Computed values

Compound; Space group; System; experiment; Theory; Remark; Volume [Å³ per atom]
Li₃SbO₄; P4̄3n, no. 218; -; Li3SbO4 (P2/c): volume 9.49 Å³/atom (293 K, diffraction); MACE-MPA-0 (machine-learned potential); -; 11.6
gamma-MoC; P-6m2; -0.75% biaxial strain in the (0001) plane; -; r2SCAN meta-GGA; -; 10.2
Tl2Mn3Se4; Fmmm; -; -; DFT (PBEsol); not the ground state; 21.5
C₁₆H₄Cl₄P₄; P1̄, no. 2; under an applied pressure of 1.5 GPa; -; r2SCAN+D3(BJ); -; 13.2
BaSrTl₄S₄; P2/m, no. 10; -; -; rVV10; -; 30.9
Ni₅PbGe; P4/mmm, no. 123; -; -; r2SCAN meta-GGA; -; 13.2
CdSnAsP; P1; -; -; DFT (PBEsol); -; 26.5
Pb₃SeTe₂; P3̄m1, no. 164; -; -; DFT-LDA; -; 30.6
TiGeO₄; I4̄, no. 82; -; -; DFT (PBEsol); -; 21.0
stannite Cu₂HgSnSe₄; I4̄2m, no. 121; (001) in-plane biaxial strain of +1%; unstrained Cu2HgSnSe4 (I-42m): volume 24.25 Å³/atom (diffraction); DFT (PBEsol); -; 24.4
Cs₄Na₄Tl₄BiSb₃; R3m, no. 160; -; -; DFT (PBEsol); -; 38.2
Y6Rh2Al5SnGe4; Amm2; -; -; HSE06 hybrid DFT; -; 19.9
K₂CuAuCl₆; I4/mmm, no. 139; (001) in-plane biaxial strain of +1%; -; DFT (PBEsol); -; 25.4
As₂SeSBr₂; Pm, no. 6; -; -; PET-OMat-S+D3(BJ) (machine-learned potential); -; 25.7
Al₄B₂N₂As₃P; P1, no. 1; under an applied pressure of 15 GPa; -; WC; -; 13.4
Li₂HfZr₃N₆; Cm, no. 8; under an applied pressure of 6 GPa; -; HSE06 hybrid DFT; -; 11.2